Compound  Symmetry  System  Theory  Remark  Theoretical band gap Eg [eV]  observed
SiGe5N8  Pm  +0.75% uniaxial strain along [001]  vdW-DF-cx  -  2.5  -
Zr5C2O3  R-3m  on the lattice of Zr5C2N3  LAK  -  0.0  -
CdGa2Se4  P1  -  GLLB-SC  -  1.5  CdGa2Se4 (defect chalcopyrite, I-4): band gap 2.43 eV (298 K)
rock-salt NaBr  Fm-3m  -  GW (G0W0 from PBE)  -  6.7  band gap 7.1 eV
B20 FeSi  -  under 8 GPa  GW (G0W0 from PBE)  doubtful: the step to a band edge, which was taken from another method's bands, may not hold here  0.2  FeSi (cubic B20, P213) at ambient pressure: band gap 0.07 eV (single crystal, 10 K, infrared reflectivity with Kramers-Kronig analysis)
Zn3CdS2Te2  Cmm2  -  HSE06@PBE  -  1.5  -
CdPbSSe  Amm2  -  PBE  -  0.0  -
NbHfCN  C2  -  PBE  -  0.0  -